First-principles data

crystal & space group & system & functional & remark & highest zone-center phonon frequency [cm-1] & measured \\
\hline
Fe2CoPt & Pmmm & - & EAM (force field) & without LO-TO splitting & 281 & - \\
cubic SrF2 & - & - & DFT (PBEsol) & without LO-TO splitting & 284 & highest zone-centre phonon 383 cm⁻¹ (fluorite, 300 K) \\
PtH4 & I41md & - & DFT (PBEsol) & without LO-TO splitting & 2288 & - \\
GeSiO4 & Cmmm & on the lattice of SnSiO4 & DFT (PBEsol) & without LO-TO splitting & 710 & - \\
TiHfCN & P4/mmm & -1% biaxial strain in the (001) plane & PET-MAD-S 1.6 (machine-learned potential) & without LO-TO splitting & 625 & - \\
InGaN2 & P-4m2 & - & DFT-LDA & without LO-TO splitting & 622 & - \\
SnSi3Ge4 & P-43m & - & PET-OMat-S (machine-learned potential) & without LO-TO splitting & 374 & - \\
GaAlAsSb & Pmm2 & on the lattice of GaAlPSb & PET-MAD-S 1.6 (machine-learned potential) & without LO-TO splitting & 367 & - \\
W2SeTe3 & - & nanosheet & rev-vdW-DF2 & without LO-TO splitting & 258 & - \\
B2 LiMg & Pm-3m & at 6 GPa & revPBE & without LO-TO splitting & 381 & - \\
Nb2CN & Pmm2 & +2% biaxial strain in the (100) plane & DFT (PBE) & without LO-TO splitting & 565 & - \\
InGaAlSb3 & P3m1 & - & DFT-LDA & without LO-TO splitting & 319 & - \\
MgZn4O5 & I-4m2 & - & MACE-MPA-0 (machine-learned potential) & without LO-TO splitting & 564 & - \\
alpha-Sn & - & +0.75% biaxial strain in the (001) plane & PET-OMat-S (machine-learned potential) & without LO-TO splitting & 176 & Sn (diamond cubic (alpha-Sn), Fd-3m): highest zone-centre phonon 198 cm⁻¹ (film, 300 K, Raman spectroscopy) \\
SiGe & R-3m & +3% biaxial strain in the (10-10) plane, other dimensions held & DFT-LDA & without LO-TO splitting & 463 & Si0.5Ge0.5 (diamond-type random alloy, Fd-3m): highest zone-centre phonon 490 cm⁻¹ (film, 300 K, Raman scattering) \\
Ba2BiNbO6 & P4/mmm & - & CHGNet 0.3.0 (machine-learned potential) & without LO-TO splitting & 695 & - \\